First-principles data

## alpha-CsPbI3 (space group Pm-3m)
PBE+D3 results
enthalpy of formation: -1.35 eV/atom
experiment: CsPbI3 (Pnma): formation enthalpy -538.9 kJ/mol, or -1.117 eV/atom (solution calorimetry in DMSO)

## HfVO$_{4}$ (space group P2$_{1}$, no. 4)
PBEsol results
enthalpy of formation: -2.92 eV/atom

## In$_{2}$Sc$_{4}$AlN$_{7}$ (space group Imm2, no. 44)
revPBE results
remark: doubtful: it includes the strain energy of another functional's geometry
enthalpy of formation: -0.95 eV/atom

## ordered Sn$_{0.2}$Si$_{0.8}$C (space group P3m1, no. 156)
rev-vdW-DF2 results
remark: doubtful: it includes the strain energy of another functional's geometry
enthalpy of formation: 0.11 eV/atom

## PbTeO$_{3}$ (space group P2$_{1}$/m, no. 11)
r²SCAN results
remark: doubtful: it includes the strain energy of another functional's geometry
enthalpy of formation: -1.23 eV/atom

## antiperovskite CdCNi$_{3}$ (space group Pm$\bar{3}$m, no. 221)
PET-OMat-S (machine-learned potential) results
enthalpy of formation: 0.00 eV/atom

## BiTe (space group Fm$\bar{3}$m, no. 225)
PET-MAD-S 1.6 (machine-learned potential) results
remark: doubtful: it includes the strain energy of another functional's geometry
enthalpy of formation: -0.07 eV/atom
experiment: BiTe (P-3m1): formation enthalpy -0.1762 eV/atom (298 K, EMF of concentration cells)

## SnZnO2 (space group P4mm)
MS2 results
remark: doubtful: it includes the strain energy of another functional's geometry
enthalpy of formation: -1.08 eV/atom

## Ti$_{3}$C$_{2}$Al (space group P6$_{3}$/mmc, no. 194)
PET-OMAD-S (machine-learned potential) results
enthalpy of formation: -0.84 eV/atom

## TiAl$_{2}$NbCo$_{8}$ (space group P3m1, no. 156)
SevenNet-l3i5 (machine-learned potential) results
enthalpy of formation: -0.34 eV/atom

## TiNbSiGe (space group Pmm2, no. 25)
MS2 results
enthalpy of formation: -0.41 eV/atom

## Pb$_{2}$SnTiO$_{6}$ (space group P4/mmm, no. 123)
MS2 results
remark: doubtful: it includes the strain energy of another functional's geometry
enthalpy of formation: -2.01 eV/atom